DFT results

When a neutral P vacancy (next to 3 B and 1 Ga) in GaBP2 (space group R3m) (28-atom cell) is calculated with LDA (remark: doubtful), the total spin magnetic moment of the cell is 0.002 μB and the max. atomic spin moment m_s is 0.000 μB.
When ordered Si0.5Sn0.25Ge0.25 (space group No. 157) is calculated with GGA-PBEsol, the volume is 23.9 Å3/atom.
We ran HSE06@PBE on a sheet of 4H-SnS2 (space group P63mc) (4 layers) and found that its calculated band gap is 2.03 eV. Experimentally, bulk SnS2 (4-layer polytype, P63mc) has a band gap of 2.22 eV (optical absorption).
We ran SCAN on the (010) facet of ZnCd2S2Se (space group No. 44) (film thickness 18.2 Å) and found that its electron affinity χ is 4.24 eV.
When the (11-20) facet of NbTiCN (space group No. 160) (film thickness 4.6 Å) is calculated with GGA-PBEsol, the surface energy γ is 3.27 J m-2.
We ran PBE+rVV10L on the (001) facet of scheelite ZrGeO4 (film thickness 5.3 Å) and found that its IP is 7.41 eV.
When the (010) facet of TiTaSi2 (space group No. 26) (film thickness 14.9 Å) is calculated with GGA-PBEsol, the surface energy γ is 2.75 J m-2.
When InGa3PAs3 (space group Pm) is calculated with LDA, the unit cell dimension a is 6.944 angstrom, the cell length b is 3.997 angstrom, the unit-cell edge length c is 6.956 angstrom, the density is 5.290 g cm⁻³, the average nearest-neighbor distance is 2.414 angstrom and the mean In–neighbor distance (4 nearest neighbors) is 2.539 angstrom.
We ran PET-OMat-S (machine-learned potential) on AlGa2Ta (space group No. 119) and found that its shear modulus (VRH average) is 79.38 GPa, its Young's modulus (Voigt–Reuss–Hill average) is 198.6 GPa, its elastic modulus C11 is 225.6 GPa, its elastic modulus C12 is 127.5 GPa, its elastic modulus C13 is 59.38 GPa and its elastic modulus C33 is 255.9 GPa.
We ran PET-MAD-S 1.6 (machine-learned potential) on the (100) surface of Al5P3As2 (space group Imm2) (3.9 Å film) and found that its surface energy γ is 0.73 J m-2.
When a two-dimensional (2D) nanosheet of WTiNaO4 (space group No. 156) (1-layer) is calculated with r²SCAN+D3(BJ) (remark: doubtful), the electron work function is 6.79 eV.
We ran MACE-MPA-0 (machine-learned potential) on a neutral missing niobium atom in NbTa2C3 (space group No. 71) (vs. pure elements, 30 atoms/cell) and found that its energy of formation is 3.74 eV.
When AlSrSi (space group No. 187) is calculated with GGA-PBE, the electronic density of states near the Fermi level (within about 0.4 eV) is 0.363 states/eV per atom.
We ran GGA-PBE on the (0001) surface of D019 MgCd3 (space group P63/mmc) (5.0 Å film) and found that its electronic density of states near the Fermi level (within about 0.2 eV) is 0.331 states/eV per atom.
When As2S2Se (space group I41md) is calculated with PET-OMat-S+D3(BJ) (machine-learned potential) (remark: doubtful: it relaxed to a cell whose proportions differ from the given one's by over 8%), the highest Γ-point phonon frequency of the simulation cell is 370.9 cm-1.
We ran PET-MAD-S 1.6 (machine-learned potential) on TiTaGe2Si2 (space group C2) (remark: without LO-TO splitting) and found that its highest Γ-point phonon frequency is 362 cm-1.
When a sheet of 1T-HfS2 (space group P-3m1) (1 layer) is calculated with rVV10, the IP is 6.54 eV.
When the (110) facet of B3 AlP (film thickness 9.7 Å) is calculated with HSEsol, the electron affinity χ is 4.57 eV.
We ran GGA-PBEsol on a neutral O interstitial in SnSiO4 (space group Cmmm) (24-atom cell, from the pure elements) and found that its energy of formation is 1.70 eV.
When a tin dopant on an arsenic site in Na2KAsO4 (space group No. 121) (1 out of 4) is calculated with r²SCAN, the substitution energy E_sub is 3.71 eV.
When Pb3CdSe2Te2 (space group R-3m) is calculated with LDA, the calculated widest gap in the density of states around E_F is 0.331 eV and the calculated energy gap between occupied and unoccupied states is 0.331 eV.
When TaVP2 (space group Imm2) is calculated with MACE-MPA-0 (machine-learned potential), the volume is 14.4 Å3/atom.
When a neutral Ge vacancy (site 3 of 3) in SiGe5 (space group I-4m2) (30-atom cell) is calculated with GGA-PBEsol, the mean outward displacement of first-shell atoms from the defect site is -0.442 angstrom and the maximum displacement of a host atom from its unrelaxed position is 0.547 angstrom.
We ran MACE-MPA-0 (machine-learned potential) on a lutetium dopant on a lanthanum site in Li3Mn2La (space group No. 191) (1 out of 6) and found that its substitution energy E_sub is 0.06 eV.